{"compound": "Cu4 K1 Se3", "space_group": "P4/mmm", "method": "PBEsol", "G-modulus [GPa]": 17, "modulus of elasticity [GPa]": 45, "experimental value": "shear modulus = 13 GPa (polycrystal, from ultrasonic sound velocities)"}
{"compound": "3R-CuCrO2", "method": "r2SCAN+U", "G-modulus [GPa]": 61, "modulus of elasticity [GPa]": 164}
{"compound": "Ca1 Fe1 O10 Si4", "space_group": "P4/ncc", "method": "r2SCAN+U", "G-modulus [GPa]": 35, "modulus of elasticity [GPa]": 95}
{"compound": "MgFeAl5", "space_group": "P4/mmm", "method": "r2SCAN", "G-modulus [GPa]": 59, "modulus of elasticity [GPa]": 144}
{"compound": "LiYMo2O8", "space_group": "P-1", "method": "r2SCAN", "G-modulus [GPa]": 27, "modulus of elasticity [GPa]": 68}
{"compound": "N1 O1 Zr3", "space_group": "R-3", "method": "r2SCAN", "G-modulus [GPa]": 112, "modulus of elasticity [GPa]": 283}
{"compound": "Fe9 Lu2 Tm1", "space_group": "R-3m", "method": "r2SCAN", "G-modulus [GPa]": 59, "modulus of elasticity [GPa]": 152}
{"compound": "Au1 Na2 Sn3", "space_group": "P6_3/mmc", "method": "r2SCAN", "G-modulus [GPa]": 20, "modulus of elasticity [GPa]": 52}
{"compound": "Al1 Cu1 Se4 Zn2", "space_group": "I-42m", "method": "r2SCAN", "G-modulus [GPa]": 31, "modulus of elasticity [GPa]": 80}
{"compound": "Br4 Cu1 Tl2", "space_group": "P4/mmm", "method": "r2SCAN", "G-modulus [GPa]": 7, "modulus of elasticity [GPa]": 19}
{"compound": "B2 La4 N5", "space_group": "C2/m", "method": "r2SCAN", "G-modulus [GPa]": 74, "modulus of elasticity [GPa]": 188}
{"compound": "Cd3 Ti4", "space_group": "I4/mmm", "method": "r2SCAN", "G-modulus [GPa]": 44, "modulus of elasticity [GPa]": 116}
{"compound": "Ga1 Li1 Mg2 Se4", "space_group": "I-42m", "method": "r2SCAN+rVV10", "G-modulus [GPa]": 18, "modulus of elasticity [GPa]": 47}
{"compound": "Se1 Zr2", "space_group": "Pnnm", "method": "r2SCAN+rVV10", "G-modulus [GPa]": 62, "modulus of elasticity [GPa]": 161}
{"compound": "Ga1 Gd3 O1", "space_group": "Pnma", "method": "r2SCAN", "G-modulus [GPa]": 34, "modulus of elasticity [GPa]": 90}
{"compound": "Y4Ni2InB6", "space_group": "R-3m", "method": "r2SCAN", "G-modulus [GPa]": 72, "modulus of elasticity [GPa]": 178}
{"compound": "Au2 Sb3", "space_group": "P6_3/mmc", "method": "r2SCAN+D4", "G-modulus [GPa]": 26, "modulus of elasticity [GPa]": 72}
{"compound": "Bi1 Co1 O6 Te1", "space_group": "P-31c", "method": "r2SCAN+U", "G-modulus [GPa]": 76, "modulus of elasticity [GPa]": 198}
{"compound": "Si2 Te3", "space_group": "P-31m", "method": "r2SCAN+rVV10", "G-modulus [GPa]": 15, "modulus of elasticity [GPa]": 39}
{"compound": "V4Zn5", "space_group": "I4/mmm", "method": "r2SCAN", "G-modulus [GPa]": 59, "modulus of elasticity [GPa]": 150}
{"compound": "Ca3 Ga3 O12 Sn2", "space_group": "Ia-3d", "method": "r2SCAN", "G-modulus [GPa]": 51, "modulus of elasticity [GPa]": 134}
{"compound": "Ca1 Cr1 La1 O6 V1", "space_group": "Pc", "method": "r2SCAN+U", "G-modulus [GPa]": 97, "modulus of elasticity [GPa]": 249}
{"compound": "Au1 Ba8 N4", "space_group": "R-3m", "method": "r2SCAN+rVV10", "G-modulus [GPa]": 10, "modulus of elasticity [GPa]": 27}
{"compound": "In1 Ni2 Y2", "space_group": "Cmmm", "method": "r2SCAN", "G-modulus [GPa]": 40, "modulus of elasticity [GPa]": 103}
{"compound": "AgIn3P2Se2", "space_group": "P-4m2", "method": "r2SCAN+rVV10", "G-modulus [GPa]": 20, "modulus of elasticity [GPa]": 54}
{"compound": "Al6 O14 Sr5", "space_group": "Cmc2_1", "method": "r2SCAN", "G-modulus [GPa]": 33, "modulus of elasticity [GPa]": 90}
{"compound": "Hf2 N3 Y2", "space_group": "R-3m", "method": "r2SCAN", "G-modulus [GPa]": 128, "modulus of elasticity [GPa]": 310}
{"compound": "Ba1 Na2 S4 Si1", "space_group": "I-42m", "method": "r2SCAN", "G-modulus [GPa]": 15, "modulus of elasticity [GPa]": 40}
{"compound": "Ca4 Ga1 Sn3", "space_group": "Pmm2", "method": "r2SCAN", "G-modulus [GPa]": 29, "modulus of elasticity [GPa]": 71}
{"compound": "Sc3RhC4", "space_group": "C2/m", "method": "r2SCAN", "G-modulus [GPa]": 126, "modulus of elasticity [GPa]": 309}
{"compound": "Be1 Cu2 Sn1 Te4", "space_group": "I-4", "method": "r2SCAN+rVV10", "G-modulus [GPa]": 28, "modulus of elasticity [GPa]": 71}
{"compound": "Cd1 Hg2 S1 Se2", "space_group": "Imm2", "method": "r2SCAN+rVV10", "G-modulus [GPa]": 13, "modulus of elasticity [GPa]": 37}